First-principles data

We ran PET-OMat-S (machine-learned potential) on ZrRhPdCu (Pmmm) and found that its ΔE_f is -0.65 eV per atom.

We ran PBEsol on Er4PSb3 (Cmmm) and found that its ΔE_f is -1.12 eV per atom.

We ran PBEsol on Mg3ZnS2Se2 (C2) and found that its ΔE_f is -1.16 eV per atom.

We ran PET-OMAD-S (machine-learned potential) on Ti2Ga (P63/mmc) and found that its ΔE_f is -0.44 eV per atom. Measurements on it find a formation enthalpy of -117 kJ/mol (give or take 0.015, by high-temperature direct synthesis calorimetry).

We ran PBEsol on Ca8N2Sb2TeSe (Amm2) and found that its ΔE_f is -1.32 eV per atom.

When Cu2Ga2S5 (P-3m1) is calculated with r²SCAN (remark: doubtful: it includes the strain energy of another functional's geometry), the ΔE_f is -0.52 eV per atom.

When V3Se2 (I4/mmm) is calculated with HSE06 (remark: doubtful: it includes the strain energy of another functional's geometry), the ΔE_f is -0.60 eV per atom.

We ran PBEsol on MgHgSi2P4 (I-4) and found that its ΔE_f is -0.27 eV per atom.